formula & space group & case & functional & remark & result & observed \\
\hline
F6 Mo1 Rb2 & P$\bar{3}$m1, trigonal & - & HSE12s & - & magnetization M 0.22 μB/atom & - \\
Fe1 Ga3 Rh2 & P4/mmm, tetragonal & keeping the FeRh$_2$Al$_3$ lattice & DFT-PBEsol & - & elastic modulus C$_{33}$ 346.2 GPa; elastic modulus C$_{44}$ 111.8 GPa; Poisson's ratio (Voigt–Reuss–Hill average) 0.305; aggregate compressional wave velocity V$_P$ 5.940 km s⁻¹; aggregate shear-wave velocity V$_S$ 3.148 km s⁻¹; Debye temperature (elastic) 450.9 K & - \\
Ag1 Au1 Cu2 & I$\bar{4}$m2, tetragonal & - & hybrid DFT (HSE06) & - & mean atomic volume 14.9 A^3/atom & - \\
As2 B7 In1 P6 & P3m1, trigonal & under biaxial strain of -1.6% in the (0001) plane & PBEsol+D3(BJ) & - & N(E) within ~0.4 eV of E$_F$ 0.106 states/eV per atom & - \\
Cu2 Rh2 Ta1 W1 & Imm2, orthorhombic & - & r2SCAN+SOC & - & mean atomic volume 14.0 A^3/atom & - \\
Mo5 Ni4 & I4/mmm, tetragonal & uniaxial strain ∥ [110]: +2%, transverse dimensions constant & PET-OMat-S (machine-learned potential) & - & strain energy 4.628 meV per atom; tension-positive uniaxial stress 5.355 GPa & - \\
ZrTa2Fe3 & P4/mmm & no spin & DFT-PBEsol & - & mean atomic volume 14.3 A^3/atom & - \\
Co1 Mn1 Si2 Ti1 & I$\bar{4}$m2, tetragonal & - & MACE-MPA-0 (machine-learned potential) & - & elastic modulus C$_{44}$ 92.14 GPa; Poisson's ratio (Voigt–Reuss–Hill average) 0.290; aggregate compressional wave velocity V$_P$ 7.167 km s⁻¹; aggregate shear-wave velocity V$_S$ 3.895 km s⁻¹; Debye temperature (elastic) 544.3 K & - \\
As1 Cu1 S1 Si1 & R3m, rhombohedral & - & DFT (r2SCAN) & - & reciprocal of the direction-averaged inverse hole effective mass 0.381 m_0; median optical transition energy 4.370 eV & - \\
Co1 Mn2 Ni1 & Cmmm, orthorhombic & - & OFR2 & doubtful: it includes the strain energy of another functional's geometry & formation energy 0.04 eV per atom & - \\
B6 Sb1 & R$\bar{3}$m, rhombohedral & keeping the B$_6$As lattice & DFT (r2SCAN) & - & calculated band gap 2.48 eV & - \\
Al1 Pt2 Ti1 & P4/mmm, tetragonal & under biaxial strain of -2% in the (001) plane & DFT (r2SCAN) & - & N(E) within ~0.2 eV of E$_F$ 0.520 states/eV per atom; average Fermi velocity 4.424 10⁵ m/s; mean in-plane normal stress in the tension-positive convention -4.558 GPa & - \\
sulfur dioxide & P2$_1$, monoclinic & external pressure of 1.5 GPa & SevenNet-l3i5+D3(BJ) (machine-learned potential) & - & mean atomic volume 16.0 A^3/atom & SO2 (Aea2) at ambient pressure: volume = 18.45 Å³/atom (143 K, diffraction) \\
Cu3 V1 & Fm$\bar{3}$m, cubic & - & r2SCAN+rVV10 & - & formation energy 0.16 eV per atom & - \\
Co1 Cu6 Ni1 & P$\bar{6}$m2, hexagonal & - & DFT (r2SCAN) & doubtful & spin polarization near E$_F$ -26.18 % & - \\
Cd3 S1 Te2 & Imm2, orthorhombic & -3% equibiaxial strain in (001), other strain components zero & DFT (LDA) & - & electron band mass 0.07 m_0 & - \\